DFT results

Calculations on cubic Ni<sub>7</sub>Si [No. 225] with PBEsol yield a lattice parameter a of 6.924 Å, a ρ<sub>calc</sub> of 8.784 g/cm^3, an average nearest-neighbor distance ⟨d<sub>NN</sub>⟩ of 2.448 Å, a shortest Ni–X distance (X in the first shell) of 2.448 Å and a first-shell Ni bond distance (max.) of 2.448 Å. Calculations on orthorhombic C<sub>2</sub>N<sub>2</sub>Se<sub>3</sub> [No. 62] with r²SCAN+D3(BJ) yield a hole effective mass (harmonic mean over directions) of 1.300 m_0. With MACE-MPA-0 (machine-learned potential), we obtain for orthorhombic PtVTi<sub>2</sub> [No. 40] an E<sub>form</sub> of -0.59 eV atom⁻¹. Calculations on MgGe2Sn2O5 [Cm] (on the lattice of MgCd2Sn2O5) with HISS (remark: doubtful: a control may not isolate what it is meant to, or may not be quite as described) yield a calculated minimum direct band gap of 2.532 eV and a hole effective mass (harmonic mean over directions) of 1.231 m_0. Calculations on CsNa2Bi [Fm-3m] with HSE06 yield a volume of 34.2 Å³ per atom. With r2SCAN, we obtain for rhombohedral Al<sub>6</sub>PAs<sub>5</sub> [No. 146] a hole effective mass (harmonic mean over directions) of 0.358 m_0 and a median energy of optical excitations of 4.949 eV. With HSE12s, we obtain for monoclinic Al<sub>5</sub>Rh<sub>2</sub>Ti [No. 8] a volume of 14.7 Å³ per atom. With r²SCAN+D3(BJ)-ATM, we obtain for orthorhombic GaV<sub>2</sub> [No. 63] an electronic density of states near the Fermi level (within about 0.2 eV) of 0.675 states/eV per atom. Measurements on HgS (F-43m) find a volume of 25.05 Å³/atom (diffraction). Calculations on rhombohedral HgS (mercury sulfide) [No. 160] with Stillinger-Weber (force field) yield a volume of 25.1 Å³ per atom. With GFN1-xTB (tight binding), we obtain for Ir8Ni [I4/mmm] (+2% biaxial strain in the (110) plane) a total energy per atom referenced to zero strain of 7.881 meV per atom and an average in-plane normal stress (+ tensile, − compressive) of 3.789 GPa. Calculations on MnIr2Al3 [P4/mmm] (-3.6% biaxial strain in the (110) plane, other dimensions held) with optB86b-vdW yield an electronic density of states near the Fermi level (within about 0.2 eV) of 0.423 states/eV per atom, an electron spin polarization in an energy window around E<sub>F</sub> of -66.92 % and a largest single-site spin moment (m<sub>max</sub>) of 1.350 μB. Calculations on trigonal PbMg<sub>2</sub>Cl<sub>6</sub> [No. 162] ((0001)-plane biaxial strain: +1.5%) with TM yield a volume of 24.9 Å³ per atom. Calculations on orthorhombic Rh<sub>2</sub>NbZr<sub>2</sub> [No. 71] (constrained to the Zr<sub>2</sub>NbCo<sub>2</sub> lattice) with HSE06 yield a calculated electronic band gap of 0.00 eV. In experiments on Fe2N (Pbcn), the ordered moment is 0.06 μB (for Fe, average moment per Fe). With HSE06, we obtain for trigonal Fe<sub>2</sub>N (diiron nitride) [No. 164] a largest single-site spin moment (m<sub>max</sub>) of 3.152 μB. Calculations on hexagonal V<sub>6</sub>HfP<sub>4</sub> [No. 187] with r2SCAN yield an E<sub>form</sub> of -0.92 eV atom⁻¹. Calculations on tetragonal Co<sub>2</sub>AlTi [No. 123] with r2SCAN yield a ρ<sub>calc</sub> of 6.524 g/cm^3, an average nearest-neighbor distance ⟨d<sub>NN</sub>⟩ of 2.516 Å, a lattice parameter a of 4.105 Å, a c-axis lattice parameter of 2.911 Å and a ⟨d⟩ from the Al site to its 12 NNs of 2.645 Å. Calculations on cubic Co<sub>7</sub>Ti [No. 225] with vdW-DF2 yield an electronic density of states near the Fermi level (within about 0.2 eV) of 1.342 states/eV per atom, an electron spin polarization in an energy window around E<sub>F</sub> of -33.95 % and a largest single-site spin moment (m<sub>max</sub>) of 1.255 μB. Calculations on gamma-lithium phosphate with r2SCAN yield an average electron effective mass of 0.62 m_0. Calculations on monoclinic NbTaK<sub>2</sub>O<sub>6</sub> [No. 8] (-1% axial strain in the [001] direction) with PBEsol yield a total energy per atom referenced to zero strain of 0.805 meV per atom. Calculations on hexagonal CuNiCo<sub>4</sub> [No. 174] with LDA yield an orbital magnetic moment of the most magnetic element of 0.068 μB, an isotropic Poisson ratio (VRH) of 0.315, a longitudinal sound velocity v<sub>l</sub> (polycrystalline) of 6.360 km/s, a polycrystalline shear wave velocity of 3.303 km/s and a Θ<sub>D</sub> (elastic) of 508.1 K. Calculations on Nb4AgAlC2 [#187] with r2SCAN yield an electronic density of states near the Fermi level (within about 0.2 eV) of 0.461 states/eV per atom. Calculations on hexagonal VGe<sub>2</sub> (vanadium digermanide) [No. 180] ((11-20)-plane biaxial strain: +2.4%) with GAM yield a volume of 14.6 Å³ per atom. With PBEsol, we obtain for trigonal Pd<sub>2</sub>TeSe<sub>6</sub> [No. 162] an E<sub>form</sub> of -0.22 eV atom⁻¹. As measured, Ag2ZnSiS4 (Pc) at ambient pressure has an optical gap of 3.28 eV. Calculations on Ag2ZnSiS4 [Pc] (at 1.5 GPa) with HLE17 yield a calculated electronic band gap of 2.92 eV.